Computed values

hcp Au (+0.8% biaxial strain in the (11-20) plane) was studied in PBE+D3, where its lowest q = 0 optical phonon frequency ν_opt (minus sign if imaginary) equals 25.93 cm⁻¹.
Within DFT (LDA), CaGaGeH [P3m1] (+2% biaxial strain in the (0001) plane) (remark: without LO-TO splitting) is found to have a top zone-centre optical mode of 1232 cm⁻¹.
Within DFT-PBE, C54-TiSi2 (+3.6% biaxial strain in the (001) plane, other dimensions held) is found to have a D(E) averaged from about 0.2 eV below to about 0.2 eV above EF of 0.372 states/eV per atom, a strain-induced change in total energy of 34.55 meV/atom and an average in-plane stress (σxx + σyy)/2 (tensile > 0) of 9.783 GPa.
LiInS2 [P3m1] was studied in DFT-PBEsol, where its cell volume per atom equals 22 Å3/atom. In the lab, LiInS2 (Pna21) shows a volume of 22.43 Å³/atom (diffraction).
MgO [Fm-3m] was studied in rigid-ion Morse (force field), where its cell volume per atom equals 10 Å3/atom. In the lab, it shows a volume of 9.34 Å³/atom (296 K, diffraction).
Within DFT-PBEsol, ordered Cd0.5Hg0.5Te [P3m1] (+2% biaxial strain in the (0001) plane) is found to have a cell volume per atom of 35 Å3/atom.
Within PW91, CuSb2GaSe5 [P3m1] is found to have a D(E) averaged from about 0.2 eV below to about 0.2 eV above EF of 0.200 states/eV per atom.
Within DFT-PBEsol, Ca2TiSnO6 [R3m] is found to have a directional harmonic mean hole mass ⟨1/mh*⟩⁻¹ of 1.191 m_e.
CoHfF6 [Fm-3m] was studied in DFT-r2SCAN, where its density ρ equals 4.512 g cm⁻³, its ⟨dNN⟩ equals 2.001 Å and its cell parameter a equals 8.028 Å.
Ti3W3Al2C4 [P3m1] was studied in vdW-DF-cx, where its ΔHf equals -0.6 eV per atom.
Within optB88-vdW, Sr2MnCoO6 [Fm-3m] is found to have a cell volume per atom of 11 Å3/atom.
Within PBE+D3(BJ), HfVPtSe6 [P3m1] is found to have a ΔHf of -0.8 eV per atom.